compound, space group, system, functional, volume [Å³ per atom], lab value
ordered In₀.₇₅Ga₀.₂₅P₀.₇₅Sb₀.₂₅, "Pmm2, No. 25", -, PET-OMat-S (machine-learned potential), 27.1, -
altaite (lead telluride), -, uniaxial strain ε = +2.4% along [001], MACE-MPA-0 (machine-learned potential), 36.0, "unstrained PbTe (Fm-3m): volume = 33.36 Å³/atom (120 K, diffraction)"